Calculated properties

## Cu5In [P-6m2]
DFT-LDA results
volume: 12.8 Å³/atom

## ZrNiZnAl [P-3m1], on the lattice of ZrNiAuAl
hybrid DFT (HSE06) results
density of states within about 0.2 eV of the Fermi level: 0.401 states/eV per atom

## CaF2-type NiSi2
DFT (PBEsol) results
phonon-limited resistivity at 300 K: 10.9 μΩ cm
experiment: resistivity = 50 μΩ cm (approximate)

## WC-type RuB, +1% biaxial strain in the (10-10) plane
DFT (r2SCAN) results
lattice constant c: 2.873 Å
density: 9.116 g/cm³
mean distance to the nearest neighbour: 2.184 Å
shortest distance from Ru to its first shell of neighbours: 2.184 Å
longest distance from Ru to its first shell of neighbours: 2.193 Å
strain normal to the (10-10) plane: -0.625 %
experiment: unstrained RuB (P-6m2): a = 2.851, c = 2.855 Å (experimental value quoted from the source's ref. 10)

## Sr3PdAl3Ge2 [P-62m], on the lattice of Ca3PdAl3Ge2
WC results
remark: doubtful
density of states within about 0.2 eV of the Fermi level: 0.396 states/eV per atom

## CsGeTlCl6 [P312]
mTASK results
mean electron mass: 3.59 m_e

## MgSiP2 [Cm]
hybrid DFT (HSE06) results
energy of formation: -0.43 eV/atom

## wurtzite MgTe
B3LYP results
calculated smallest direct gap: 3.755 eV
experiment: band gap = 3.49 eV (β, wurtzite, direct)

## NbIrPb [F-43m], on the lattice of NbIrSn
evGW0@PBEsol results
calculated smallest direct gap: 1.982 eV

## LaY2Sn [P4/mmm]
DFT (r2SCAN) results
density of states within about 0.2 eV of the Fermi level: 1.246 states/eV per atom
Drude plasma energy (mean over directions): 4.071 eV
Drude plasma energy (in the basal plane): 4.505 eV
Drude plasma energy (along c): 3.021 eV
resistivity times mean free path, ρλ (mean over directions): 12.51 10⁻¹⁶ Ω m²
resistivity times mean free path, ρλ (in the basal plane): 10.43 10⁻¹⁶ Ω m²

## GaGeO3 [P-31m], on the lattice of GaSiO3
DD-RSH-CAM results
calculated band gap: 6.75 eV

## TaVSiC3 [P3m1]
hybrid DFT (HSE06) results
elastic constant C33: 412.9 GPa
elastic constant C44: 55.45 GPa
Poisson's ratio (Hill average): 0.316
longitudinal speed of sound in a polycrystal: 7.083 km/s
transverse speed of sound in a polycrystal: 3.678 km/s
elastic Debye temperature: 538.4 K

## hexagonal Ti3Sn
HSE12s results
calculated band gap: 0.00 eV

## CdHg2S2Se [R3m]
PET-OMAD-S (machine-learned potential) results
lowest optical phonon at the zone centre (negative if imaginary): 19.21 cm⁻¹

## Rb2AcYSe4 [P2/m]
DFT (r2SCAN) results
energy of formation: -2.05 eV/atom

## InAlS2 [C2]
DFT (r2SCAN) results
energy of formation: -0.93 eV/atom

## RbNaTeBr4Cl2 [C2]
PET-OMAD-S+D3(BJ) (machine-learned potential) results
remark: doubtful: it relaxed to a cell whose proportions differ from the given one's by over 8%; without LO-TO splitting
top optical phonon: 254 cm-1

## RbCdSbBr3Cl3 [P1]
optB88-vdW results
remark: doubtful
mean electron mass: 1.10 m_e

## In3Ga2As4P [R3m]
CAM-B3LYP results
calculated smallest direct gap: 2.638 eV

## PdAg [Fd-3m]
TM results
remark: doubtful: it includes the strain energy of another functional's geometry
energy of formation: -0.06 eV/atom

## Rb2YScSe4 [P2/m], +2.4% uniaxial strain along [001], other dimensions held
DFT (r2SCAN) results
calculated band gap: 1.96 eV

## MnAl [Pm-3m]
DFT (r2SCAN) results
lattice constant a: 3.026 Å
density: 4.910 g/cm³
mean distance to the nearest neighbour: 2.621 Å
experiment: a = 2.98 Å (CsCl type); MnAl (τ (L1_0), P4/mmm): density = 5.2 g/cm³

## Sr4GeSe5 [I4], on the lattice of Ca4GeSe5
PET-OMAD-S (machine-learned potential) results
lowest optical phonon at the zone centre (negative if imaginary): 60.56 cm⁻¹

## CaNi2Zn2 [I4/mmm]
DFT (PBEsol) results
elastic constant C33: 139.3 GPa
elastic constant C44: 42.03 GPa
Poisson's ratio (Hill average): 0.345
longitudinal speed of sound in a polycrystal: 4.738 km/s
transverse speed of sound in a polycrystal: 2.305 km/s
elastic Debye temperature: 306.8 K